Calculations on theta-TaN [P-6m2] (+3% uniaxial strain along [0001]) with DFT-LDA yield a volume of 10.6 Å³/atom. When unstrained TaN (P-6m2) is measured, the volume is 10.78 Å³/atom (diffraction).
Calculations on MgZnO2 [#166] (biaxially strained by +4.5% in the (0001) plane) with r2SCAN+D3(BJ) yield a volume of 10.0 Å³/atom.
Calculations on β-AgI [P63mc] with GFN1-xTB (tight binding) yield a volume of 36.0 Å³/atom. In experiments on AgI (P63mc), the volume is 34.03 Å³/atom (diffraction).
Calculations on heazlewoodite (trinickel disulfide) with DFT-LDA yield a volume of 12.4 Å³/atom. In the lab, it shows a volume of 13.60 Å³/atom (diffraction).
Calculations on Ta2VNbC2 [P3m1] with DFT (PBEsol) yield a volume of 13.0 Å³/atom.
Calculations on α-quartz germania [#154] with rigid-ion Morse (force field) yield a volume of 16.6 Å³/atom. Measurements on GeO2 (P3221) find a volume of 13.53 Å³/atom (diffraction).
Calculations on BaAlGeH [#156] (biaxially strained by -2% in the (0001) plane) with CHGNet 0.3.0+D3(BJ) (machine-learned potential) yield a volume of 20.5 Å³/atom. Experimentally, unstrained BaAlGeH (P3m1) has a volume of 21.32 Å³/atom (300 K, diffraction).
With DFT (PBE), we obtain for B1 potassium bromide a volume of 38.1 Å³/atom. Experiment gives it a volume of 35.94 Å³/atom (diffraction).
With DFT (PBEsol), we obtain for HfVCSi [#123] a volume of 13.8 Å³/atom.
Calculations on ceria (CeO2) [Fm-3m] (-0.75% biaxial strain in the (001) plane) with DFT (PBEsol) yield a volume of 13.0 Å³/atom. In experiments on unstrained CeO2 (Fm-3m), the volume is 13.18 Å³/atom (298 K, diffraction).
Calculations on B2 RuGa [#221] with DFT (PBE) yield a volume of 13.9 Å³/atom. When it is measured, the volume is 13.64 Å³/atom (diffraction).
Calculations on HfNbCN [#156] with r2SCAN meta-GGA yield a volume of 11.5 Å³/atom.
With PET-OMAD-S (machine-learned potential), we obtain for Ta2ZrC3 [#139] a volume of 11.4 Å³/atom.
With PET-OMAD-S (machine-learned potential), we obtain for MgPb2S2Se [#139] a volume of 24.1 Å³/atom.
With RPBE, we obtain for AlB2-type titanium diboride [#191] (biaxially strained by -3% in the (0001) plane) a volume of 8.3 Å³/atom. In experiments on unstrained TiB2 (P6/mmm), the volume is 8.59 Å³/atom (diffraction).
With DFT (PBEsol), we obtain for WVN2 [#187] a volume of 9.3 Å³/atom.
Calculations on NbIr3 [Pm-3m] with revPBE yield a volume of 15.2 Å³/atom. As measured, it has a volume of 14.72 Å³/atom (diffraction).
With DFT (PBE), we obtain for rock-salt lithium bromide [#225] a volume of 20.9 Å³/atom. In experiments on it, the volume is 20.81 Å³/atom (diffraction).
Calculations on GaAlP2 [#115] (biaxially strained by -1% in the (001) plane) with SevenNet-0 (machine-learned potential) yield a volume of 20.7 Å³/atom.
With r2SCAN meta-GGA, we obtain for TiP-type zirconium monoarsenide [#194] a volume of 20.5 Å³/atom. Experiment gives it a volume of 20.16 Å³/atom (diffraction).
With WC, we obtain for ZrC2 [#191] a volume of 9.6 Å³/atom.
Calculations on TiLi2Al [Fm-3m] with MACE-MPA-0 (machine-learned potential) yield a volume of 14.6 Å³/atom.
With DFT (PBEsol), we obtain for MoPd3 [#139] a volume of 14.5 Å³/atom.
Calculations on hexagonal WC [P-6m2] with DFT (PBE) yield a volume of 10.5 Å³/atom. As measured, it has a volume of 10.38 Å³/atom (diffraction).
Calculations on CdCl2 [R-3m] (+1.6% uniaxial strain along [11-20]) with PET-MAD-S 1.6+D3(BJ) (machine-learned potential) yield a volume of 24.8 Å³/atom. Measurements on unstrained CdCl2 (R-3m) find a volume of 24.94 Å³/atom (diffraction).
Calculations on LaPt2B2C (lanthanum platinum borocarbide) [#139] with DFT (PBEsol) yield a volume of 13.2 Å³/atom.
With DFT (PBEsol), we obtain for Na3As-type sodium phosphide (biaxially strained by -2% in the (0001) plane) a volume of 22.1 Å³/atom. Measurements on unstrained Na3P (P63/mmc) find a volume of 23.32 Å³/atom (165 K, diffraction).
With PET-MAD-S 1.6 (machine-learned potential), we obtain for 1T-palladium ditelluride (uniaxial [11-20] strain of -3%) a volume of 25.1 Å³/atom. In the lab, unstrained PdTe2 (P-3m1) shows a volume of 23.90 Å³/atom (113 K, diffraction).
Calculations on NaCl-type scandium arsenide with DFT-LDA yield a volume of 19.3 Å³/atom. Experimentally, it has a volume of 20.39 Å³/atom (diffraction).
Calculations on Cr [Im-3m] with AM05 (remark: doubtful) yield a volume of 11.0 Å³/atom. In the lab, it shows a volume of 11.99 Å³/atom (diffraction).
With DFT (PBEsol), we obtain for shandite Rh3Sn2S2 [R-3m] a volume of 17.3 Å³/atom.
Calculations on L21 ScPd2In with DFT-LDA yield a volume of 16.5 Å³/atom.